First-principles data

Within DFT (LDA), ZnAu₄Zr₂Y [#166] (constrained to the YZr₂Rh₄Zn lattice) is found to have a density of states within about 0.2 eV of the Fermi level of 0.625 states/eV per atom.
When unstrained Fe3S4 (Fd-3m) is measured, the saturation moment per atom is 0.4843 μB (powder, 10 K, magnetometry). Within rVV10, Fe3S4 [R-3m] (on the lattice of Bi3S4) is found to have a magnetic moment of 0.9 μB/atom.
Pd2TeSeO6 [Cm] was studied in mBEEF, where its hole mass (harmonic mean over directions) equals 2.343 m_e.
Within DFT-PBEsol, ZnAg₄Sr [#187] (remark: doubtful) is found to have a density of states within about 0.2 eV of the Fermi level of 0.459 states/eV per atom.
IrTi7 [I4/mmm] was studied in DFT-r2SCAN, where its formation energy equals -0.3 eV/atom.
Within DFT-HSE06, Sn₂SrSe₃ [#71] (uniaxial strain ε = +1.2% along [010]) is found to have a longest distance from Se to its first shell of neighbours of 3.106 Å and a mean transverse strain of -0.119 %.
Within SevenNet-0 (machine-learned potential), NiCoCaSi₂ [#74] is found to have a formation energy of -0.7 eV/atom.
magnesium titanate (MgTiO₃) [#155] (ordering with R32 symmetry, 75% of pairs unlike) was studied in MACE-MPA-0 (machine-learned potential), where its energy relative to the R-3 order with 25% unlike pairs equals 48.41 meV/atom.